Formula, Space group, Case, Theory, Remark, Result, lab value
GeS, -, "2D sheet, biaxial in-plane strain ε = -0.5%", DFT-PBE, -, EA 3.37 eV, -
zinc-blende SiGe, F-43m, +1.6% biaxial strain in the (110) plane, WC, -, average volume per atom 22.0 Å³/atom, -
In₅P₃As₂, I-4m2, -, MACE-MPA-0 (machine-learned potential), -, incompressibility 63 GPa, -
GaBN2, P3m1, -, MACE-MPA-0 (machine-learned potential), without LO-TO splitting, ω_max(Γ) 990 cm⁻¹, -
MoW₃O₁₂, P4/mmm, (110)-plane biaxial strain: -1.2%, DFT (r2SCAN), -, calculated bandgap 0.52 eV, -
HfS₂, -, "2D sheet, at the lattice parameters of HfSe₂", DFT-PBE, -, VBM depth below vacuum 6.63 eV, -
wurtzite InN, P63mc, +1.5% biaxial strain in the (0001) plane, GFN1-xTB (tight binding), without LO-TO splitting, ω_max(Γ) 423 cm⁻¹, "InN (F-43m): highest zone-centre phonon 457 cm⁻¹ (film, Raman scattering)"
Pt₃BaO₆, Cmmm, -, vdW-DF, -, average volume per atom 14.0 Å³/atom, -
NiAg₃, Pm-3m, -, rSCAN, doubtful, density of electronic states g(E) within roughly 0.2 eV on either side of the Fermi level 0.452 states/eV per atom, -
cubic HfO₂, -, -, HSE06@PBE, -, calculated bandgap 5.62 eV, HfO2 (amorphous): band gap 5.7 eV (electron energy loss spectroscopy)
Ni3Pd, Fm-3m, at 8 GPa, DFT-PBE, -, a 5.725 angstrom; mass density 9.999 g/cm3; average nearest-neighbor distance ⟨d_NN⟩ 2.479 angstrom; smallest first-neighbour distance of palladium 2.479 angstrom; distance from palladium to the furthest atom in its first coordination sphere 2.479 angstrom; volumetric change -4.004 %, -
CdPbI₄, P3m1, -, PBE0@PBE, -, calculated lowest direct bandgap 3.600 eV, -
Al₆WTi, P4/mmm, -, PET-OMAD-S (machine-learned potential), -, polycrystalline shear modulus in the Voigt-Reuss-Hill approximation 62.76 GPa; aggregate Young's modulus Y (VRH) 161.3 GPa; elastic stiffness c11 174.7 GPa; elastic stiffness c12 147.3 GPa; elastic stiffness c13 57.14 GPa; elastic stiffness c33 251.9 GPa, -
W₃Ge₂Si₄, Cm, -, SCAN, -, density of electronic states g(E) within roughly 0.2 eV on either side of the Fermi level 0.090 states/eV per atom, -
CrMgO₄, I4₁/amd, -, MACE-MPA-0 (machine-learned potential), -, average volume per atom 12.0 Å³/atom, CrMgO4 (Cmcm): volume 11.78 Å³/atom (diffraction)
rhombohedral BiFeO3, R3c, -, DFT (r2SCAN), -, calculated lowest direct bandgap 1.952 eV, -